[MACE-MPA-0 (machine-learned potential)] trigonal hafnium titanium tantalum nitride (HfTiTaN3) (space group No. 164), P-3m1 atomic arrangement with 0% mixed pairs: energy relative to the P3m1 ordering = 6.050 meV per atom
[GGA-PBEsol] orthorhombic scandium indium nitride (Sc4InN5) (space group No. 71): electron band mass = 0.29 m_0
[GGA-PBEsol] monoclinic platinum palladium nickel silicide (PtPdNi2Si4) (space group No. 6), +1.5% uniaxial deformation along [010]: cell parameter a = 5.321 Å, lattice constant b = 3.469 Å, c-axis lattice parameter = 5.757 Å, mass density = 8.301 g/cm3, mean nearest-neighbor separation = 2.320 Å, minimum first-shell distance around Si = 2.296 Å
[GGA-PBE] hexagonal Ru3LaSiSb (space group No. 187): electronic density of states near the Fermi level (within about 0.2 eV) = 0.858 states/eV per atom
[GGA-PBE] cubic Al4SbAs3 (space group No. 215), (001) plane strained biaxially by -0.75%: calculated direct band gap = 0.699 eV
[SevenNet-l3i5 (machine-learned potential)] tetragonal chromium molybdenum oxide (CrMoO6) (space group No. 99) (remark: doubtful: it relaxed to a cell whose proportions differ from the given one's by over 8%): cell volume per atom = 15.4 Å³ per atom
[GGA-PBEsol] tetragonal nickel gallium carbide (Ni9Ga3C) (space group No. 123): calculated electronic band gap = 0.00 eV
[r²SCAN] tetragonal lead niobium titanium oxide (Pb2NbTiO6) (space group No. 123), +3% strain along the [110] axis, no transverse cell relaxation: electronic density of states near the Fermi level (within about 0.2 eV) = 0.246 states/eV per atom, near-EF spin polarization = 29.52 %, largest local spin magnetic moment μ_spin = 0.415 μ_B
[SevenNet-0 (machine-learned potential)] tetragonal magnesium niobate (MgNb2O6) (space group No. 136): cell volume per atom = 11.9 Å³ per atom; vs experiment: MgNb2O6 (Pbcn): volume 11.31 Å³/atom (diffraction)
[optB88-vdW] monoclinic palladium cobalt nickel oxide (PdCo2NiO4) (space group No. 10) (remark: doubtful): electronic density of states near the Fermi level (within about 0.2 eV) = 0.241 states/eV per atom
[Tersoff (force field)] cubic Si7C (space group No. 215), +3% strain along the [001] axis, no transverse cell relaxation: energy difference ΔE with respect to the unstrained lattice = 8.248 meV per atom, σ (uniaxial, tension positive) = 5.141 GPa
[GW (G0W0 from PBE)] monoclinic GeSi3O8 (space group No. 10), +2% (001) biaxial strain, out-of-plane dimension fixed: calculated electronic band gap = 5.36 eV
[MACE-MPA-0 (machine-learned potential)] rhombohedral europium zinc selenide (EuZnSe2) (space group No. 166): formation energy = -1.16 eV/atom
[GGA-PBEsol] Mg4SSeTe2 (space group Pm): formation energy = -1.03 eV/atom
[PET-OMat-S (machine-learned potential)] tetragonal lanthanum scandium thallium carbide (La3Sc3Tl2C2) (space group No. 115), (001) plane strained biaxially by +1.5%: energy difference ΔE with respect to the unstrained lattice = 3.856 meV per atom, average in-plane stress (σxx + σyy)/2 (tensile > 0) = 1.699 GPa
[PET-OMat-S (machine-learned potential)] monoclinic Co-Ni-Pt-Cu compound Co4NiPtCu2 (space group No. 10): formation energy = 0.08 eV/atom
[MACE-MPA-0 (machine-learned potential)] rutile-type calcium bromide: cell volume per atom = 34.7 Å³ per atom; vs experiment: CaBr2 (Pnnm): volume 32.74 Å³/atom (diffraction)
[GGA-PBEsol] orthorhombic Fe-Cd-In compound FeCdIn8 (space group No. 21), strained +1.8% in shear between [010] and [100]: electronic density of states near the Fermi level (within about 0.2 eV) = 0.569 states/eV per atom, near-EF spin polarization = -29.05 %, largest local spin magnetic moment μ_spin = 1.753 μ_B, energy difference ΔE with respect to the unstrained lattice = 0.360 meV per atom, tangential stress = 0.228 GPa
[GGA-PBEsol] monoclinic molybdenum chromium nitride (Mo3CrN4) (space group No. 12), at a pressure of 15 GPa: first-shell Mo bond distance (max.) = 2.133 Å, ΔV/V0 = -3.771 %
[HSE06@PBE] monoclinic barium lanthanum bismuth chloride (BaLaBiCl8) (space group No. 5), +2% strain along the [010] axis, no transverse cell relaxation: calculated electronic band gap = 4.39 eV
[GGA-PBEsol] palladium tantalum niobium telluride (PdTaNbTe6), atomically thin sheet: E_vac − EF = 4.77 eV
[GGA-PBEsol] orthorhombic CuCaOSe (space group No. 47), lattice parameters set to CaCuOS values: calculated electronic band gap = 0.00 eV
[GGA-PBE] cubic Ca-Ta-Fe compound CaTaFe4 (space group No. 216): net magnetization = 0.97 μB per atom
[PET-OMAD-S (machine-learned potential)] trigonal CdZn2Hg3S3Se3 (space group No. 157) (remark: without LO-TO splitting): ω_max(Γ) = 294 cm⁻¹